Simulation summary

Task: estimate the TPSS result for hexagonal PbBi (space group P-6m2, #187).
Answer: volume per atom 31.0 Å³ per atom

Task: estimate the PET-OMAD-S (machine-learned potential) result for rhombohedral Mg2ZrTiS6 (space group R3, #146) (uniaxial [11-20] strain of -3%).
Answer: volume per atom 19.4 Å³ per atom

As measured, SrO (Fm-3m) at ambient pressure has a volume of 17.19 Å³/atom (298 K, diffraction).
Task: estimate the SevenNet-0+D3(BJ) (machine-learned potential) result for B1 strontium monoxide (pressurized to 10 GPa).
Answer: volume per atom 15.6 Å³ per atom

Task: estimate the SevenNet-l3i5 (machine-learned potential) result for triclinic La2FeSiO6 (space group P-1, #2) (remark: not the ground state).
Answer: volume per atom 11.6 Å³ per atom

Q: What does GFN1-xTB (tight binding) give for GeSi3 (space group P2/m) (-0.5% uniaxial strain along [100])?
A: The volume per atom is 22.5 Å³ per atom.

Q: What does PBE give for La3Mn3Sn4 (space group Fdd2)?
A: The volume per atom is 26.0 Å³ per atom.

Task: estimate the r²SCAN result for hexagonal SrCuSb (space group P63/mmc, #194) ((0001) biaxial strain, ε = +2%).
Answer: volume per atom 26.9 Å³ per atom

Task: estimate the PET-OMAD-S (machine-learned potential) result for orthorhombic SbNbTe4 (space group Imma, #74).
Answer: volume per atom 30.7 Å³ per atom

Task: estimate the PET-OMat-S (machine-learned potential) result for orthorhombic NbMo (space group Cmmm, #65).
Answer: volume per atom 16.9 Å³ per atom

Task: estimate the PBEsol result for monoclinic Zr3Ti2O10 (space group C2/m, #12).
Answer: volume per atom 10.4 Å³ per atom

Task: estimate the PET-OMAD-S+D3(BJ) (machine-learned potential) result for rhombohedral In3AlP4 (space group R3m, #160).
Answer: volume per atom 23.4 Å³ per atom

Task: estimate the PBE+D3(BJ) result for BAlPBi (space group R3m) (at 4 GPa).
Answer: volume per atom 18.0 Å³ per atom

Q: What does LDA give for rhombohedral Ag3CuCl4 (space group R-3m, #166)?
A: The volume per atom is 18.3 Å³ per atom.

Task: estimate the PBE result for trigonal Al6As5Sb (space group P3m1, #156).
Answer: volume per atom 24.6 Å³ per atom

Q: What does PBEsol give for orthorhombic Fe3NiB2 (space group Fmm2, #42)?
A: The volume per atom is 8.7 Å³ per atom.

As measured, LaNbO4 (C2/c) has a volume of 13.85 Å³/atom (diffraction).
Task: estimate the PBEsol result for tetragonal lanthanum orthoniobate (space group P-4m2, #115).
Answer: volume per atom 12.3 Å³ per atom